{"compound": "B2 WMo", "space_group": "Pm-3m", "method": "GAM", "volume [Å³ per atom]": 15.8}
{"compound": "Ni6GeSi2", "space_group": "P-62m", "method": "PBEsol", "volume [Å³ per atom]": 11.0}
{"compound": "BeZn3Te4", "space_group": "P-43m", "system": "(001)-plane biaxial strain: +3%", "method": "MACE-MPA-0 (machine-learned potential)", "volume [Å³ per atom]": 28.6}
{"compound": "WO3", "space_group": "Pbcm", "system": "-0.75% [100] uniaxial strain", "method": "WC", "volume [Å³ per atom]": 13.9, "lab value": "unstrained WO3 (P21/c): volume = 13.22 Å³/atom (diffraction)"}
{"compound": "In2GaBSb2P2", "space_group": "Pmm2", "method": "r2SCAN", "volume [Å³ per atom]": 24.4}
{"compound": "Ti3ZnAl3Si2", "space_group": "P-62m", "method": "PBEsol", "volume [Å³ per atom]": 14.8}
{"compound": "WMoGe4", "space_group": "C2/m", "method": "HSE06", "volume [Å³ per atom]": 14.9}
{"compound": "ordered Sn0.4Si0.2Ge0.4", "space_group": "R3m", "method": "PBEsol", "volume [Å³ per atom]": 26.7}
{"compound": "AgBa2Br5", "space_group": "C2/c", "method": "PBEsol", "volume [Å³ per atom]": 31.3}
{"compound": "Ga3P2Sb", "space_group": "Imm2", "method": "LDA", "volume [Å³ per atom]": 21.9}
{"compound": "CdIr3", "space_group": "Imm2", "method": "r2SCAN", "volume [Å³ per atom]": 15.2}
{"compound": "BaLaIr2Ge2", "space_group": "P4mm", "method": "HSE06", "remark": "doubtful: it relaxed to a cell whose proportions differ from the given one's by over 8%", "volume [Å³ per atom]": 25.5}
{"compound": "Ag3AlB8", "space_group": "P6/mmm", "method": "r2SCAN", "volume [Å³ per atom]": 10.1}
{"compound": "fergusonite LuNbO4", "method": "HSE06", "volume [Å³ per atom]": 11.9}
{"compound": "KAuC2", "space_group": "P4/mmm", "method": "LDA", "volume [Å³ per atom]": 21.6}
{"compound": "AgCdSn", "space_group": "I4mm", "method": "BEEF-vdW", "volume [Å³ per atom]": 23.5}
{"compound": "Mo3RuCN", "space_group": "C2", "method": "r2SCAN", "volume [Å³ per atom]": 12.0}
{"compound": "ScAuTe3", "space_group": "Cmc21", "method": "rVV10", "volume [Å³ per atom]": 29.0}
{"compound": "ordered SrS0.5Se0.5", "space_group": "R3m", "method": "LDA", "volume [Å³ per atom]": 27.7}
{"compound": "Mg4SnS4Te", "space_group": "R3m", "method": "AM05", "volume [Å³ per atom]": 20.7}
{"compound": "MgZn3Se3Te", "space_group": "Cm", "method": "PBEsol", "volume [Å³ per atom]": 24.7}
{"compound": "ordered Sn0.25Si0.75", "space_group": "R-3m", "system": "(0001)-plane biaxial strain: -1.5%", "method": "PBEsol", "volume [Å³ per atom]": 22.8}
{"compound": "Ca2Al3", "space_group": "Fdd2", "method": "HSE06", "volume [Å³ per atom]": 24.6}
{"compound": "PtTe2", "space_group": "I4/mmm", "method": "rev-vdW-DF2", "volume [Å³ per atom]": 27.1, "lab value": "PtTe2 (P-3m1): volume = 24.43 Å³/atom (diffraction)"}
{"compound": "AsOF", "space_group": "P-1", "method": "SevenNet-l3i5+D3(BJ) (machine-learned potential)", "volume [Å³ per atom]": 15.8}
{"compound": "Bi2OS2", "space_group": "P4/nmm", "system": "-3% biaxial strain in the (110) plane", "method": "r²SCAN+D3(BJ)", "volume [Å³ per atom]": 20.6}
{"compound": "Ta2NbHfN4", "space_group": "Pmm2", "method": "TM", "volume [Å³ per atom]": 11.0}
{"compound": "CsNaCl2", "space_group": "P4/nmm", "method": "HSE06", "volume [Å³ per atom]": 33.9}
{"compound": "γ′-Ni3Al", "system": "(001)-plane biaxial strain: -0.8%", "method": "MACE-MPA-0 (machine-learned potential)", "volume [Å³ per atom]": 11.2}
{"compound": "MnCu2Al3", "space_group": "Cmmm", "method": "HSE06", "remark": "doubtful: it relaxed to a cell whose proportions differ from the given one's by over 8%", "volume [Å³ per atom]": 14.0}
{"compound": "Ti3AlC", "space_group": "Pm-3m", "method": "PET-OMAD-S (machine-learned potential)", "volume [Å³ per atom]": 14.2}
{"compound": "ZnCdSn2Sb4", "space_group": "I-4", "method": "rev-vdW-DF2", "volume [Å³ per atom]": 34.7}